Computed values

At the r2SCAN level, CsMg₂I₅ in C2 shows a θ_D^el of 86.19 K.
According to r2SCAN, BaGa₂HfO₆ in R-3 has a C13 of 44.79 GPa, a C33 of 171.1 GPa, a C44 of 25.05 GPa, a ν (Hill average) of 0.310, a polycrystalline longitudinal elastic wave velocity v_l of 5.364 km/s and an aggregate shear-wave velocity V_S of 2.814 km/s.
At the rev-vdW-DF2 level, SnPSe in Pnna (ε_biax = -2% in the (001) plane) shows an electron band mass of 0.50 mₑ.
According to PBEsol+DMFT, CaNiSi₂ in P6₃/mmc has a max. long-lived d moment (PM state) of 0.001 μB, a maximum instantaneous local moment of a d shell of 0.934 μB and a quasiparticle mass enhancement of 1.041.
At the PET-MAD-S 1.6 (machine-learned potential) level, Y₄N₂STe₂ in C2/m shows a B_0 of 62 GPa.
At the PBEsol level, MgIr₂Pb₂ in Pmmn (remark: without LO-TO splitting) shows an ω_max(Γ) of 278 cm^-1.
According to PET-OMat-S (machine-learned potential), Ca2Ni4AgSb3 in P-4m2 has a min. optical phonon freq. at Γ (imag. as negative) of 19.89 cm^-1.
According to BLYP, Rh₃PtCu₄ in P2/m has a calculated E_gap of 0.0 eV.
At the PBEsol level, Sc₂TaNbO₈ in P2 shows a formation energy from the elements of -3.2 eV atom⁻¹.
At the LAK level, WAs₂ in Pa-3 shows an electronic density of states near the Fermi level (within about 0.4 eV) of 1.223 states/eV per atom.
According to PBEsol+D3, In₈P₇As in Fmm2 (remark: doubtful: it includes the strain energy of another functional's geometry) has a formation energy from the elements of -0.2 eV atom⁻¹.
According to HSE06, BaGe₄O₉ in P321 (ε_biax = +0.8% in the (11-20) plane) has a calculated E_gap of 5.2 eV.
At the LDA level, KScNb₂O₆ in I-42m shows a V/N of 12 Å³ per atom.
At the LAK level, PbMn₂F₆ in P-31m (alternating spin-up and spin-down (11-20) planes) shows a largest local spin magnetic moment μ_spin of 4.600 μB.
At the r2SCAN level, HgGaSe₂ in I4/mcm shows an electronic density of states near the Fermi level (within about 0.2 eV) of 0.423 states/eV per atom.
According to HSE06, CdMg₂ZnS₄ in P3m1 (P3m1 chemical order, 40% hetero-pairs) has a V/N of 23 Å³ per atom.
At the B1WC level, MgGaAlSe₂TeS in P1 (P1 chemical order, 67% hetero-pairs) shows a calculated E_gap of 2.7 eV.
According to r2SCAN, V₅Mn₄Cu in P4/mmm (at a pressure of 6 GPa) has a ΔV/V of -2.330 %.
According to PBEsol, NbMnRuGa in F-43m (ε_biax = -3% in the (001) plane) has a D_calc of 9.857 g/cc, an average distance from each atom to its closest neighbor of 2.596 Å, a shortest bond length from Nb to its first coordination sphere of 2.596 Å, a longest Nb bond length in the first coordination shell of 2.596 Å and a strain perpendicular to the (001) plane of 3.801 %.
According to MVS, ScGa₂InN₄ in Pmm2 has a photon energy at which the absorption coefficient reaches 10 μm⁻¹ of 3.545 eV, a reflectance R at λ = 589 nm of 19.27 %, a n at 589 nm of 2.564, an imaginary refractive index (589 nm) of 0.035, a n at 193 nm of 2.233 and an imaginary refractive index (193 nm) of 1.888.
According to PBEsol, zircon-type ScPO4 in I41/amd (+0.8% uniaxial strain along [100]) has a calculated E_gap of 4.7 eV. In the lab, unstrained ScPO4 (I41/amd) shows an optical gap of 7.5 eV (powder, exciton peak in VUV luminescence excitation spectrum).
At the PBEsol level, AgBi₂S₃F in P2₁/m shows an a-axis lattice constant of 7.284 Å, a cell length b of 3.921 Å, a c of 10.66 Å, a D_calc of 7.295 g/cc, an average distance from each atom to its closest neighbor of 2.610 Å and an angle between the a and c axes of the conventional cell of 106.7 deg.
According to HISS+SOC, PdPt₃In₄ in Im-3m (uniaxially strained by +1.5% along [110], zero transverse strain) has a calculated E_gap of 0.0 eV.
At the PBEsol level, TaRhCoCd in I-4m2 shows a calculated E_gap of 0.0 eV.